How well do first-principles methods describe LaRu2Si2 (I4/mmm)?

Debye temperature. In the lab it is 320 K (polycrystal, calorimetric, low-temperature specific heat). Calculations give 374.3 K with PET-OMAD-S (machine-learned potential), 409.3 K with PBEsol and 414 K with r2SCAN.

Lattice constant a. Measurements give 4.22 Å (diffraction). Calculations give 4.24 Å with PBE, 4.23 Å with r2SCAN and 4.198 Å with PBEsol.

Band gap. Experiment gives 0 eV (ThCr2Si2 type, a metal, no gap). Calculations give 0.00 eV with PW91, 0.00 eV with optB88-vdW, 0.00 eV with LDA+U, 0.00 eV with PBEsol+DMFT, 0.00 eV with BLYP, 0.00 eV with revPBE, 0.00 eV with PBEsol, 0.00 eV with PBEsol+U+SOC, 0.00 eV with r2SCAN, 0.00 eV with LAK, 0.00 eV with HSE06, 0.00 eV with r²SCAN+rVV10, 0.00 eV with PBE and 0.00 eV with LDA.

Lattice constant c. Measurements give 9.951 Å (diffraction). Calculations give 9.849 Å with PBEsol, 9.978 Å with r2SCAN and 9.984 Å with PBE.